Calculated properties

* NaBrO3 (P213): HSE06+D3 lattice parameter a 6.617 Å [lab value: a = 6.72 Å (G0_1 (NaClO3 type), diffraction)]
* CdP2Si (I-42d): r2SCAN0 V/N 21.0 A^3/atom
* YbAs (Fm-3m): RPBE bulk elastic modulus 52 GPa [lab value: bulk modulus 85 GPa (295 K, synchrotron powder X-ray diffraction under pressure)]
* I4Si (Pa-3): BEEF-vdW, with its ensemble's spread heat of formation -0.38 eV/atom [lab value: formation enthalpy -189.5 kJ/mol (298 K)]
* MgB4 (Pnma): rev-vdW-DF2 theoretical E_g^dir 0.72 eV
* LiCu3TiS4 (P-43m): BLYP heat of formation -0.93 eV/atom
* Bi4Ge3O12 (I-43d): DFT-PBE lattice parameter a 10.702 Å [lab value: a = 10.527 Å (eulytite type)]
* zincblende GaP: AM05 heat of formation -0.41 eV/atom [lab value: formation enthalpy -24 kcal/mol (298 K)]